Computed values

When LiZrPdIn (P-43m) is calculated with mBEEF, the average volume per atom is 17.3 Å3/atom.
When SnIrBaO6 (P312, no. 149) is calculated with DFT-PBEsol, the average volume per atom is 15.7 Å3/atom.
When Mg5FeNi2O8 (P4/mmm) is calculated with DFT-r2SCAN (remark: not the ground state), the average volume per atom is 9.4 Å3/atom.
We ran SevenNet-0 (machine-learned potential) on PdPt3Si4 (P-1) and found that its average volume per atom is 15.3 Å3/atom.
When Mg2CuGaSe4 (I-4) is calculated with MACE-MPA-0+D3(BJ) (machine-learned potential), the average volume per atom is 23.8 Å3/atom.
When VSr3N3 (Cmcm, no. 63) is calculated with SevenNet-0+D3(BJ) (machine-learned potential), the average volume per atom is 18.3 Å3/atom.
Experiment gives unstrained SnV3 (Pm-3n) a volume of 15.44 Å³/atom (diffraction). When A15 SnV3 (Pm-3n, no. 223) (-1.2% [111] uniaxial strain) is calculated with BEEF-vdW, the average volume per atom is 15.3 Å3/atom.
Experiment gives Pd (Fm-3m) a volume of 14.75 Å³/atom (diffraction). When Pd (Fm-3m) is calculated with SevenNet-l3i5 (machine-learned potential), the average volume per atom is 15.5 Å3/atom.